Calculated properties

When NiCu4 in C2/m (biaxially strained by +0.5% in the (100) plane) is calculated with MEAM (force field), the energy relative to the unstrained cell is 0.428 meV/atom and the mean in-plane stress, positive in tension is 1.189 GPa.

When Ta2O5 (ditantalum pentoxide) in Pmm2 is calculated with DFT (PBEsol), the mean electron mass is 0.56 electron masses.

When CrRu3Si4 in R3 is calculated with DFT (PBEsol), the volume is 12.6 Å³ per atom.

We ran DFT (PBEsol) on stishovite (silicon(IV) oxide) in P42/mnm (remark: without LO-TO splitting) and found that its top optical phonon is 925 cm⁻¹. In experiments on it, the highest zone-centre phonon is 966.2 cm⁻¹ (Raman).

When Sc3AlN4 in P-43m is calculated with SevenNet-0+D3(BJ) (machine-learned potential), the lowest optical phonon at the zone centre (negative if imaginary) is 212.5 cm⁻¹.

When cubic elpasolite Cs2NaFeF6 is calculated with DFT (PBE), the volume is 17.5 Å³ per atom. When it is measured, the volume is 16.68 Å³/atom (diffraction).

We ran DFT (LDA) on Zn2SeTe in Pmn21 (ordered, space group Pm, 50% unlike pairs) and found that its volume is 24.5 Å³ per atom.

We ran DFT (PBE) on ε-Ti2N in P42/mnm (+3% uniaxial strain along [100], other dimensions held) and found that its density of states within about 0.2 eV of the Fermi level is 0.507 states/eV per atom, its energy relative to the unstrained cell is 9.996 meV/atom and its uniaxial stress, positive in tension is 8.352 GPa.

When CdZn4SSe4 in Imm2 (strained +3.6% in shear between [001] and [100]) is calculated with SevenNet-l3i5+D3(BJ) (machine-learned potential), the energy relative to the unstrained cell is 2.501 meV/atom and the shear stress is 0.974 GPa.

We ran DFT (PBE) on MgSnSiO5 in Amm2 (remark: doubtful) and found that its hole mass (harmonic mean over directions) is 2.751 m_e.

We ran DFT (PBE) on Ta2NbWS8 in P-1 (remark: doubtful: it relaxed to a cell whose proportions differ from the given one's by over 8%) and found that its energy of formation is -0.81 eV per atom.

We ran DFT (r2SCAN) on BaCaF4 in P4/mmm (+3% biaxial strain in (001), no Poisson relaxation) (remark: doubtful) and found that its hole mass (harmonic mean over directions) is 2.696 m_e.

When rock-salt aluminium antimonide in Fm-3m is calculated with WC, the volume is 23.1 Å³ per atom. Experimentally, AlSb (F-43m) has a volume of 28.86 Å³/atom (diffraction).

We ran RPBE on Sr2RuNbO6 in C2/m and found that its net moment is 0.10 μB per atom.

When IrPtNi2Si4 in Pm (-1.2% biaxial strain in the (100) plane) is calculated with DFT (PBEsol), the longest distance from Ni to its first shell of neighbours is 2.796 Å and the strain normal to the (100) plane is 1.115 %.

We ran CHGNet 0.3.0 (machine-learned potential) on Mn2AlO4 in Imma and found that its volume is 11.0 Å³ per atom.

We ran rVV10 on ZnGe2HfO5 in P3m1 (remark: doubtful) and found that its lowest optical phonon at the zone centre (negative if imaginary) is 13.40 cm⁻¹.

We ran PET-OMat-S (machine-learned potential) on CoNiSi2 in Pmm2 and found that its energy of formation is -0.45 eV per atom.

We ran r²SCAN+rVV10 on Sn5Ge3O8 in Cm (at 1 GPa) and found that its hole mass (harmonic mean over directions) is 1.110 m_e.

When BaAs2 in P6/mmm (on the lattice of BaSi2) is calculated with DFT (PBE) (remark: doubtful), the mean Fermi velocity is 6.829 10⁵ m/s.

When HfNb2O6 in P-3m1 is calculated with MACE-MPA-0 (machine-learned potential), the shear modulus (Hill average) is 78.71 GPa, the Young's modulus (Hill average) is 215.9 GPa, the elastic constant C11 is 391.0 GPa, the elastic constant C12 is 202.2 GPa, the elastic constant C13 is 251.7 GPa and the elastic constant C33 is 325.4 GPa.

We ran DFT (PBE) on SiTa in I-4m2 and found that its density is 10.26 g/cm³, its mean distance to the nearest neighbour is 2.539 Å, its lattice constant a is 4.875 Å, its lattice constant c is 2.849 Å and its mean distance from the Ta site to its 6 nearest neighbours is 2.642 Å.

When RuO4 (ruthenium tetraoxide) in C2/c (under an applied pressure of 2 GPa) is calculated with r²SCAN+D3(BJ) (remark: doubtful), the hole mass (harmonic mean over directions) is 1.969 m_e.

We ran DFT (LDA) on AlNb in P4/mmm and found that its density of states within about 0.2 eV of the Fermi level is 0.543 states/eV per atom and its mean Fermi velocity is 5.149 10⁵ m/s.